When AuInS3 in C2/c is calculated with DFT-LDA, the calculated lowest direct bandgap is 0.516 eV.
We ran r2SCAN meta-GGA on chromium trioxide in Ama2 (+2% axial strain in the [100] direction) and found that its calculated lowest direct bandgap is 2.094 eV. In the lab, unstrained CrO3 (Ama2) shows a band gap of 2.0 eV.
We ran HSE06 hybrid DFT on tetragonal lead titanate in P4mm (+2.4% axial strain in the [001] direction) and found that its calculated lowest direct bandgap is 3.866 eV.
When TaAl2SbO8 in Cm is calculated with PBE0@PBE, the calculated lowest direct bandgap is 5.682 eV.
We ran GW (G0W0@PBE) on SnC7 in P-43m and found that its calculated lowest direct bandgap is 2.400 eV.
We ran HSE06@PBE on ZnCdSi2O6 in R3 and found that its calculated lowest direct bandgap is 4.901 eV.
We ran DFT (PBEsol) on 3C-silicon carbide and found that its calculated lowest direct bandgap is 4.460 eV. When SiC (F-43m) is measured, the smallest direct gap is 6.0 eV (cubic, 300 K).
We ran HSE06@PBE on a sheet of SnPbBi4Te8 (remark: doubtful) and found that its calculated lowest direct bandgap is 0.460 eV.
We ran DFT (PBEsol) on NbTaLi2O6 in R3 (-1% isotropic strain within the (0001) plane) and found that its calculated lowest direct bandgap is 4.124 eV.
We ran HSEsol on ilmenite-type zinc metatitanate and found that its calculated lowest direct bandgap is 4.751 eV. Measurements on it find a band gap of 3.06 eV.
We ran HSE06@PBE on quartz (silica) in P3221 (+2.25% axial strain in the [0001] direction) and found that its calculated lowest direct bandgap is 7.902 eV. In the lab, unstrained SiO2 (P42/mnm) shows an optical gap of 8.75 eV (single crystal, 290 K, optical absorption threshold).
When InNaSTe in I212121 is calculated with HSE06@PBE, the calculated lowest direct bandgap is 2.429 eV.